## LaCuTeSe (space group P3m1)
r2SCAN meta-GGA results
magnetic moment: 0.00 μB per atom

## Ti$_{3}$Sn (space group Pm$\bar{3}$n), NSP calculation
r2SCAN meta-GGA results
enthalpy of formation: -0.31 eV atom⁻¹

## DyWN$_{2}$ (space group C2/m)
PBEsol, fully quasi-harmonic results
PBEsol orientation-averaged coefficient of linear thermal expansion α at 300 K in the full quasiharmonic approximation: 6.0 ppm/°C

## LaMnO$_{3}$ (space group Imma)
r2SCAN meta-GGA results
magnetic moment: 0.80 μB per atom

## MgCu2Ga (space group Fm-3m)
GGA-PBE results
enthalpy of formation: -0.14 eV atom⁻¹

## Mg2TlGa (space group Fm-3m)
GGA-PBEsol results
density: 6.30 g/cc
electronic density of states at the Fermi level N(E$_{F}$): 0.30 per eV per atom

## Zr$_{3}$Sb (space group I$\bar{4}$)
GGA-PBEsol results
density: 7.33 g/cc
electronic density of states at the Fermi level N(E$_{F}$): 0.74 per eV per atom

## Mn$_{2}$ON (space group P4/mmm)
r2SCAN meta-GGA results
volume: 10.0 Å³ per atom

## CsKTeO$_{3}$ (space group P$\bar{3}$m1)
r2SCAN meta-GGA results
enthalpy of formation: -1.64 eV atom⁻¹

## beta1-NiZn (space group P4/mmm)
PBEsol, harmonic results
PBEsol frequency of the lowest zone-center optical mode (imaginary given as negative): 224 cm^-1
highest Γ-point phonon frequency without LO-TO splitting (PBEsol): 267 cm^-1
lowest phonon frequency at cell-doubling q-points (PBEsol, negative if imaginary): 66 cm^-1
most negative phonon frequency (PBEsol, 0 if no imaginary modes): 0 cm^-1
upper edge of the PBEsol phonon spectrum: 279 cm^-1
average phonon wavenumber in GGA-PBEsol: 184 cm^-1

## In$_{3}$AlSe$_{6}$ (space group Cm)
r2SCAN+rVV10 results
density: 5.17 g/cc
formation energy with respect to competing phases: 12 meV atom⁻¹
cohesive energy E$_{c}$: 3.54 eV atom⁻¹

## La$_{3}$Si$_{3}$Cl$_{2}$ (space group C2/m)
r2SCAN+rVV10, from the Fermi surface results
average unscreened plasma frequency: 1.84 eV

## delafossite CoPtO$_{2}$
r2SCAN meta-GGA results
magnetic moment: 0.00 μB per atom

## β-KBiP2Se6
r2SCAN+rVV10 results
density: 4.82 g/cc
formation energy with respect to competing phases: -28 meV atom⁻¹
cohesive energy E$_{c}$: 3.17 eV atom⁻¹

## LiHF2 (space group R-3m)
r2SCAN meta-GGA results
density: 2.30 g/cc
formation energy with respect to competing phases: -34 meV atom⁻¹
cohesive energy E$_{c}$: 3.88 eV atom⁻¹
observed: density 2.22 g/cm³

## Zr2TlC (space group P63/mmc)
phonons alone in PBEsol, at 300 K results
electron mean free path λ (300 K): 15.9 nm

## BaAs (space group Fm-3m)
r2SCAN+rVV10 results
density: 4.70 g/cc
formation energy with respect to competing phases: 373 meV atom⁻¹
cohesive energy E$_{c}$: 3.57 eV atom⁻¹
electronic density of states at the Fermi level N(E$_{F}$): 1.44 per eV per atom

## BaCu2SnSe4 (space group Ama2)
r2SCAN meta-GGA results
electron effective mass: 0.21 m_e

## K$_{4}$ZnPF$_{3}$ (space group P6$_{3}$/mmc)
r2SCAN+rVV10 results
calculated Kane parameter E$_{p}$ for the transition across the lowest direct bandgap: 0.95 eV

## La$_{2}$ZnO$_{4}$ (space group I4/mmm)
r2SCAN meta-GGA results
density: 6.60 g/cc
formation energy with respect to competing phases: 69 meV atom⁻¹
cohesive energy E$_{c}$: 5.99 eV atom⁻¹

## RbAc$_{2}$CuTeSe$_{3}$ (space group Cmcm), temperature: 300
Boltzmann equation in PET-MAD, on a structure that the potential relaxed and DFT didn't results
orientationally averaged κ$_{ph}$ at T = 300 K from the BTE with MLIP force constants: 0.72 W/(m K)
lattice thermal conductivity along the most conductive direction at 300 K from the Boltzmann transport equation with a machine-learned potential: 1.00 W/(m K)
lowest principal lattice thermal conductivity (LTC) at 300 K from a phonon BTE calculation with a machine learning potential (MLP): 0.56 W/(m K)
lattice thermal conductivity anisotropy ratio κ$_{max}$/κ$_{min}$ at 300 K (BTE, machine-learned potential): 1.78
mean phonon thermal conductivity κ$_{ph}$ at 300 K for isotopically pure material (Boltzmann transport, machine-learned force field): 0.73 W/(m K)
MLIP-predicted mean relative line width of the phonon modes at 300 K from the Peierls-Boltzmann equation: 5.3 %

## TlSbO$_{3}$ (space group Fd$\bar{3}$m)
r2SCAN meta-GGA results
magnetic moment: 0.00 μB per atom

## CsLiMoO4 (space group Cm)
G0W0 with spin-orbit coupling results
calculated band gap: 7.45 eV
observed: CsLiMoO4 (F-43m): optical gap 4.2 eV (single crystal, optical absorption edge)

## LiAgI2 (space group I41/amd)
r2SCAN+rVV10 results
density: 5.57 g/cc
cohesive energy E$_{c}$: 2.72 eV atom⁻¹